formula & symmetry & case & theory & remark & result & measured \\
\hline
Y6Si3Te2S & C2/m & - & optB88-vdW & - & density of states within about 0.4 eV of the Fermi level 0.313 states/eV per atom & - \\
Hf2SiGe3N8 & C2/m & - & TM & doubtful: it includes the strain energy of another functional's geometry & energy of mixing from Si3Ge3N8 and Hf3Ge3N8 in the R-3m structure 107.6 meV/atom & - \\
rhombohedral AuIRb2 & R3m & - & DFT-PBEsol & doubtful & hole mass (harmonic mean over directions) 4.957 m_e & - \\
trigonal C2N4Ru3Ti3 & P3m1 & - & r²SCAN+SOC & - & volume 10.1 Å³ per atom & - \\
orthorhombic Cd3SSe2 & Cmc21 & - & PET-OMat-S+D3(BJ) (machine-learned potential) & - & energy of mixing from CdS and CdSe in the P63mc structure 1.234 meV/atom & - \\
monoclinic AgBr4CsCuLi & C2 & - & BLYP & - & mean electron effective mass 0.62 electron masses & - \\
L12 CrNi3 & - & uniaxial strain ε = -1% along [001] & AM05 & - & volume 10.6 Å³ per atom & - \\
tetragonal Au2Ge2Y & I4/mmm & under 6 GPa pressure & DFT (r2SCAN) & - & lowest optical phonon at the zone centre (negative if imaginary) 32.56 cm⁻¹ & - \\
monoclinic CaSe4SnSr2 & P2/m & - & PET-MAD-S 1.6 (machine-learned potential) & - & bulk modulus 48 GPa & - \\
hexagonal AuCa2CuP2 & P-6m2 & - & DFT (LDA) & - & density of states within about 0.2 eV of the Fermi level 0.216 states/eV per atom & - \\
tetragonal Cd4S5Sn & I4/mmm & - & PET-OMAD-S (machine-learned potential) & - & lowest optical phonon at the zone centre (negative if imaginary) 37.76 cm⁻¹ & - \\
SrSn4Se5 & Immm & -3% uniaxial strain along [010], other dimensions held & PET-OMAD-S (machine-learned potential) & - & energy relative to the unstrained cell 10.83 meV/atom; uniaxial stress, positive in tension -4.556 GPa & - \\
orthorhombic C3Sn2Zr & Imm2 & - & DFT (r2SCAN) & - & calculated smallest direct gap 1.527 eV & - \\
orthorhombic Cu2Ir2MoW3 & C222 & - & TM & doubtful: it includes the strain energy of another functional's geometry & energy of mixing from W2IrCu and Mo2IrCu in the I4/mmm structure -3.029 meV/atom & - \\
trigonal CaSe3Sr2 & P-3m1 & - & DFT (r2SCAN) & - & elastic constant C13 30.50 GPa; elastic constant C33 80.64 GPa; elastic constant C44 38.41 GPa; Poisson's ratio (Hill average) 0.226; longitudinal speed of sound in a polycrystal 4.567 km/s; transverse speed of sound in a polycrystal 2.716 km/s & - \\
MgTi3N & Pm-3m & - & DFT (r2SCAN) & - & Poisson's ratio (Hill average) 0.265; longitudinal speed of sound in a polycrystal 7.929 km/s; transverse speed of sound in a polycrystal 4.483 km/s; elastic Debye temperature 606.9 K & - \\
cubic Ag2H6Sn & Fm-3m & - & MGGAC & - & calculated smallest direct gap 0.163 eV & - \\
orthorhombic IrMoRu5W & Amm2 & - & r²SCAN+SOC & - & density of states within about 0.2 eV of the Fermi level 0.818 states/eV per atom & - \\
tetragonal CuSiSr & P4/nmm & in the SrIrSi lattice & DFT (r2SCAN) & - & resistivity from phonons at 300 K (in the basal plane) 31.80 μΩ cm; resistivity from phonons at 300 K (along c) 77.36 μΩ cm; electron-phonon coupling constant λ 0.410; electrons' mean free path at 300 K 5.609 nm & - \\
In5Sb3Te3 & Pmm2 & - & GAM & - & lowest optical phonon at the zone centre (negative if imaginary) 23.32 cm⁻¹ & - \\
monoclinic In3P3S3Tl2 & Pm & - & PBEsol+D3 & - & volume 25.8 Å³ per atom & - \\
trigonal AlIn2NSb2 & P3m1 & - & MS0 & - & density of states within about 0.2 eV of the Fermi level 0.162 states/eV per atom & - \\
YC8 & P6/mmm & - & DFT (r2SCAN) & - & volume 10.4 Å³ per atom & - \\
β-AgAlO2 & - & -3.6% (001) biaxial strain & DFT (r2SCAN) & - & lowest optical phonon at the zone centre (negative if imaginary) 55.58 cm⁻¹; mean electronic relative permittivity 3.960; long-wavelength refractive index (mean over directions) 1.990 & - \\
monoclinic AlO4W & C2/m & - & hybrid DFT (HSE06) & - & calculated band gap 2.34 eV & - \\
3R-MoSe2 & - & uniaxial strain ε = -1% along [11-20] & r²SCAN+D3(BJ) & - & energy relative to the unstrained cell 1.150 meV/atom; uniaxial stress, positive in tension -1.803 GPa & - \\
orthorhombic GeO8W3 & Immm & - & PET-OMAD-S (machine-learned potential) & - & bulk modulus 240 GPa & - \\
orthorhombic CoO3Sr2 & Immm & - & DFT-PBEsol & - & lowest optical phonon at the zone centre (negative if imaginary) 121.9 cm⁻¹ & - \\
Ba6MgZnO8 & R32 & - & DFT (LDA) & - & mean electron effective mass 0.56 electron masses & - \\
tetragonal V4W & I4/m & - & DFT (r2SCAN) & - & density of states within about 0.2 eV of the Fermi level 1.330 states/eV per atom & - \\
monoclinic Al3As3GaSb & Cm & -1.5% biaxial (100) strain at constant perpendicular cell length & DFT (r2SCAN) & - & energy relative to the unstrained cell 6.186 meV/atom; mean in-plane stress, positive in tension -2.806 GPa & - \\
B8 MgTe & - & +1% (0001) biaxial strain & GW (G0W0 from r²SCAN) & - & calculated smallest direct gap 3.029 eV & unstrained MgTe (F-43m): band gap = 3.5 eV (quoted in the Experimental column of Table 1) \\